rev-vdW-DF2 predicts that Ag4Ga4SSe7 (space group Pm) has a ΔEf of -0.31 eV atom⁻¹.
r2SCAN meta-GGA gives Zn2GeTe3 (space group P3m1) a computed direct band gap of 1.323 eV.
PET-OMAD-S (machine-learned potential) gives ordered In0.25Sc0.75N (space group Cmmm) a V/N of 11.5 Å³ per atom.
DFT (PBEsol) gives GeSiO4 (space group P21) (+1.6% biaxial strain in the (001) plane, other dimensions held) an average nearest-neighbor distance of 1.665 Å, a shortest bond length from Ge to its first coordination sphere of 1.741 Å and a distance from Ge to its farthest first-shell neighbor of 1.755 Å.
rSCAN gives alpha-quartz SiO2 (space group P3221) an E − E(C2) of -50.63 meV/atom.
r2SCAN meta-GGA predicts that boron carbide (B13C2) (at 8 GPa) has a V/N of 7.2 Å³ per atom.
PET-OMat-S+D3(BJ) (machine-learned potential) gives Hg2SeTe (space group P-4m2) (+1.8% shear strain between [110] and [001]) a strain energy of 0.573 meV/atom and a shear component of the stress tensor of 0.261 GPa.
DFT (PBE) predicts that B2NAs (space group R3m) has an electronic DOS in a window of about ±0.2 eV centered on the Fermi energy of 0.038 states/eV per atom.
DFT (PBEsol) gives La2Pd2Bi (space group P4/mbm) (remark: without LO-TO splitting) a highest-frequency Γ mode without LO–TO splitting of 154 cm⁻¹.
WC gives B1-MoN (space group Fm-3m) (remark: doubtful: it includes the strain energy of another functional's geometry) a ΔEf of -0.22 eV atom⁻¹. As measured, MoN (phase not stated) has a formation enthalpy of -70 kJ/mol.
DFT-LDA gives SrZrN2 (space group R-3m) (-1.6% biaxial strain in the (0001) plane) a unit-cell edge length a of 3.263 Å, a c lattice constant of 17.62 Å, a mass density of 6.342 g cm⁻³, an average nearest-neighbor distance of 2.311 Å, a shortest bond length from N to its first coordination sphere of 2.223 Å and a distance from N to its farthest first-shell neighbor of 2.223 Å. Experimentally, unstrained SrZrN2 (R-3m) has a = 3.373, c = 17.676 Å (powder X-ray diffraction).
DFT (PBE) gives Au2In2SnSb (space group Pmm2) a ΔEf of -0.12 eV atom⁻¹.
DFT (PBEsol) gives Sr2PbNbO6 (space group P4mm) (remark: doubtful: it includes the strain energy of another functional's geometry) a ΔEf of -2.39 eV atom⁻¹.
DFT (PBEsol) predicts that ordered Na0.75Li0.25Cl (space group P-43m) has a Voigt–Reuss–Hill shear modulus of 3.49 GPa, an E_VRH of 9.86 GPa, an elastic modulus C11 of 21.22 GPa, an elastic modulus C12 of 17.94 GPa and an elastic modulus C44 of 5.75 GPa.
r2SCAN meta-GGA predicts that hexagonal close-packed Na has an electronic DOS in a window of about ±0.2 eV centered on the Fermi energy of 0.453 states/eV per atom.
DFT (PBEsol) gives PbMgFeH6 (space group F-43m) (at 16 GPa) a unit-cell edge length a of 6.497 Å, a mass density of 7.104 g cm⁻³, an average nearest-neighbor distance of 1.741 Å, a shortest bond length from H to its first coordination sphere of 1.582 Å, a distance from H to its farthest first-shell neighbor of 1.582 Å and a volume change of -16.29 %.
DFT (PBEsol) gives AlTiNbO6 (space group P4_2nm) (+3% uniaxial strain along [110]) an average transverse strain of -0.358 %.
PET-OMAD-S (machine-learned potential) gives Ti3Nb3Al2C4 (space group P3m1) (+1.5% biaxial strain in the (0001) plane) a strain energy of 5.705 meV/atom and an average in-plane stress (tensile positive) of 4.651 GPa.
DFT (PBEsol) gives V5B2Si (space group I4/mcm) (+1% uniaxial strain along [110]) an electronic DOS in a window of about ±0.4 eV centered on the Fermi energy of 0.483 states/eV per atom, a strain energy of 1.383 meV/atom and an axial stress under uniaxial loading (tensile positive) of 4.099 GPa.
MACE-MPA-0 (machine-learned potential) predicts that KScO2 (space group R-3m) (+1.6% biaxial strain in the (0001) plane) has a strain energy of 6.154 meV/atom and an average in-plane stress (tensile positive) of 4.236 GPa.
WC gives face-centered cubic Pt (-0.5% biaxial strain in the (001) plane) an electronic DOS in a window of about ±0.2 eV centered on the Fermi energy of 1.872 states/eV per atom and an average electron speed at the Fermi level of 4.090 10⁵ m/s.
PBE0@PBE gives ordered Mg0.5Cd0.5S (space group R-3m) (+1.5% biaxial strain in the (0001) plane, other dimensions held) a computed Eg of 2.95 eV.
PET-OMat-S (machine-learned potential) gives Fe4Pd (space group I4/mmm) a bulk modulus B of 169 GPa.
AM05 predicts that C15 ZrV2 (-1.2% biaxial strain in the (001) plane) has an electronic DOS in a window of about ±0.2 eV centered on the Fermi energy of 1.925 states/eV per atom, a strain energy of 1.462 meV/atom and an average in-plane stress (tensile positive) of -1.092 GPa.
GFN1-xTB (tight binding) predicts that Co3NiSi8 (space group C2/m) (+0.8% biaxial strain in the (100) plane) has a V/N of 14.0 Å³ per atom.
PET-OMat-S (machine-learned potential) gives Ba4Y2ScGaSe10 (space group Cm) a bulk modulus B of 30 GPa.
DFT (PBEsol) predicts that hcp Tc (space group P63/mmc) (-1.2% uniaxial strain along [1-100]) has a V/N of 13.9 Å³ per atom. Measurements on unstrained Tc (P63/mmc) find a volume of 14.30 Å³/atom (diffraction).
SevenNet-0 (machine-learned potential) gives β-Si3N4 (space group P6_3/m) (started as P63) a V/N of 10.6 Å³ per atom. In the lab, it shows a volume of 10.39 Å³/atom (150 K, diffraction).
DFT-LDA predicts that MgBeO2 (space group P3m1) has a Voigt–Reuss–Hill shear modulus of 54.72 GPa, an E_VRH of 146.9 GPa, an elastic modulus C11 of 220.2 GPa, an elastic modulus C12 of 112.8 GPa and an elastic modulus C13 of 110.6 GPa.
DFT (PBE) predicts that AuCuMn2Sb2 (space group Cm) (+0.5% uniaxial strain along [001]) has a unit-cell edge length a of 7.641 Å, a cell length b of 4.430 Å, a c lattice constant of 7.713 Å, a mass density of 8.258 g cm⁻³, an average nearest-neighbor distance of 2.660 Å and a shortest bond length from Mn to its first coordination sphere of 2.634 Å.
DFT (PBEsol) predicts that Sc3GaO6 (space group R3) (+1.5% biaxial strain in the (11-20) plane) has a V/N of 11.3 Å³ per atom.
PET-OMat-S (machine-learned potential) gives Ti2PdNiSi4 (space group Pm) (+2.25% shear strain between [010] and [001]) a strain energy of 2.454 meV/atom and a shear component of the stress tensor of 2.409 GPa.